zinc blende BP; AM05 (remark: without LO-TO splitting); maximum zone-center phonon frequency (no LO-TO splitting): 813 cm-1 [measured: highest zone-centre phonon 794 cm⁻¹ (zinc blende, 300 K, Raman scattering)]
orthorhombic Al1 Ru2 Sc2 (Immm), +0.8% (001) biaxial strain; PBEsol (remark: without LO-TO splitting); maximum zone-center phonon frequency (no LO-TO splitting): 361 cm-1
monoclinic Hf1 Mg1 O5 Si1 (Cc); PBEsol (remark: without LO-TO splitting); maximum zone-center phonon frequency (no LO-TO splitting): 974 cm-1
tetragonal Se1 Te7 Zn8 (P-4m2); r2SCAN (remark: without LO-TO splitting); maximum zone-center phonon frequency (no LO-TO splitting): 194 cm-1